| Formula | Symmetry | Case | Theory | Atomic volume [Å³/atom] | experiment |
|---|---|---|---|---|---|
| FeCoW2O8 | P2 | - | MACE-MPA-0 (machine-learned potential) | 11.9 | - |
| Mn5Si3 | P63/mcm | -1% uniaxial strain along [11-20] | DFT (LDA) | 10.5 | unstrained Mn5Si3 (P63/mcm): volume 12.38 Å³/atom (diffraction) |
| AlGaInAs₃ | Cm | - | DFT (LDA) | 23.9 | - |
| SnSiO4 | P21/c | -1% uniaxial strain along [100] | rigid-ion Morse (force field) | 10.0 | - |
| TaSi₃C₄ | P3m1 | -0.8% uniaxial strain along [0001] | GFN1-xTB (tight binding) | 11.9 | - |
| α-GeTe | R3m | - | DFT-PBE | 27.9 | GeTe (Fm-3m): volume 26.81 Å³/atom (diffraction) |
| CdNiPt₂ | C2/m | - | revTPSS | 14.7 | - |
| diamond cubic Sn | - | - | DFT (LDA) | 34.2 | volume 34.19 Å³/atom (diffraction) |
| Nb₂TaZrN₄ | R3̄m | at 12 GPa | DFT-PBEsol | 10.4 | - |
| ZnTe | P6₃mc | -1% biaxial strain in the (0001) plane | PET-MAD-S 1.6+D3(BJ) (machine-learned potential) | 27.6 | unstrained ZnTe (F-43m): volume 28.22 Å³/atom (diffraction) |
| Al₂GaP₃ | Imm2 | - | GFN1-xTB (tight binding) | 21.7 | - |
| GaAlSc₂N₄ | P3m1 | - | MACE-MPA-0 (machine-learned potential) | 12.7 | - |